DFT results

Formula & Symmetry & Case & Functional & Result & measured \\
\hline
rhombohedral Bi$_{2}$CoNiSi$_{2}$ & #160 & - & LDA & density of states within about 0.2 eV of the Fermi level 0.468 states/eV per atom & - \\
cubic europium telluride (EuTe) & #225 & -1% [111] uniaxial strain & PET-OMat-S (machine-learned potential) & volume 35.1 Å³ per atom & unstrained EuTe (Fm-3m): volume 35.68 Å³/atom (diffraction) \\
tetragonal Al$_{4}$CoMnNi$_{4}$ & #99 & +3% (001) biaxial strain, out-of-plane dimension fixed & LDA & net magnetic moment 0.45 μB per atom & - \\
tetragonal Ca$_{2}$NbO$_{6}$Sc & #123 & at p = 1.5 GPa & PBE & theoretical band gap 1.45 eV & - \\